Calculated properties

crystal	symmetry	case	method	result	experiment
Na$_2$MgNi$_3$O$_8$	R-3m	temperature: 300	r²SCAN+U	maximum directional κ$_L$ at 300 K from the r2SCAN+U phonon Boltzmann transport equation 19.82 W m⁻¹ K⁻¹; average κ$_L$ at 300 K without isotope scattering (r2SCAN+U, phonon BTE) 14.87 W m⁻¹ K⁻¹; Γ$_{4ph}$/Γ$_{total}$ of heat-carrying phonons at 300 K (r2SCAN+U, BTE) 9 %; MFP above which phonons contribute half of κ$_L$ at 300 K from the Boltzmann transport equation with r²SCAN+U 33.0 nm	-
K2Ag2Cd	R-3m	-	r2SCAN	magnetization M 0.00 μB per atom	-
ThNiSi2	Cmcm	-	PBEsol, quasi-harmonic to first order	mean linear CTE (300–1000 K, PBEsol) 9.2 ppm/°C; average linear thermal expansion coefficient at 300 K (PBEsol) 8.5 ppm/°C; GGA-PBEsol mean Grüneisen coefficient at 300 K 1.66; thermal pressure coefficient αK_T at 300 K (PBEsol) 3.67 MPa/K	-
GaMoO4	C2/m	-	r²SCAN+D4	density 6.16 g/cm3; energy above the lowest-energy combination of other phases -2 meV atom⁻¹	-
Y5Pt4	Pnma	-	r²SCAN, from the Fermi surface	average plasma frequency 1.95 eV	-
Ta$_2$ReTc	Fm-3m	-	PBEsol	electron-phonon resistivity at 300 K along the direction of highest conductivity 3.94 micro-ohm cm; ρ$_{max}$/ρ$_{min}$ over crystal directions 1.00; phonon-limited electrical resistivity at 77 K from the Ziman formula 0.51 micro-ohm cm; phonon-limited TCR at 300 K 0.37 % per K; τ$_{Drude}$(300 K) 43.5 fs; PBEsol plasma energy 5.34 eV	-
RbPt$_2$Be$_2$	I4/mmm	-	r2SCAN	density 8.43 g/cm3; energy above the lowest-energy combination of other phases 390 meV atom⁻¹; cohesive energy of the solid 4.16 eV/atom; N(E$_F$) 0.41 per eV per atom	-
KZrS$_2$	P6$_3$/mmc	-	r2SCAN	RMS Fermi velocity v$_F$,rms 5.22 10⁵ m/s; middle plasma frequency divided by the lowest 4.2	-
CeIr2B2C	I4/mmm	-	r2SCAN	ΔE$_f$ -0.69 eV/atom	-
Y$_3$Ru	Pnma	-	a learned potential, quasi-harmonic to first order, on a structure that the potential relaxed and DFT didn't	direction-averaged linear CTE at 300 K (MLIP) 9.0 ppm/°C; mean Grüneisen constant at 300 K using a machine-learned force field 1.15; thermal pressure coefficient at 300 K from a machine-learning potential 1.74 MPa/K; α$_a$(300 K) from a machine-learned interatomic potential 6.5 ppm/°C; coefficient of thermal expansion in the b direction at 300 K calculated with a machine learning interatomic potential 19.2 ppm/°C; α$_c$ (300 K, MLIP) 1.1 ppm/°C	-
CaZnOS	P63mc	-	r²SCAN+rVV10	magnetization M 0.00 μB per atom	-
GaBrF	P21/c	-	r²SCAN+rVV10	density 3.89 g/cm3; energy above the lowest-energy combination of other phases 49 meV atom⁻¹; cohesive energy of the solid 3.48 eV/atom	-
HgSn(BO$_3$)$_2$	R-3	-	r2SCAN	density 6.57 g/cm3; cohesive energy of the solid 5.24 eV/atom	-
NbSe$_3$	Immm	-	r²SCAN+rVV10	magnetization M 0.00 μB per atom	-
layered perovskite Sr$_2$Nb$_2$O$_7$	Cmc2$_1$	-	LDA	volume per atom 13.3 Å³/atom	volume = 13.58 Å³/atom (diffraction)
AgAu$_3$S$_2$	R-3m	-	r²SCAN+rVV10	ΔE$_f$ -0.06 eV/atom	-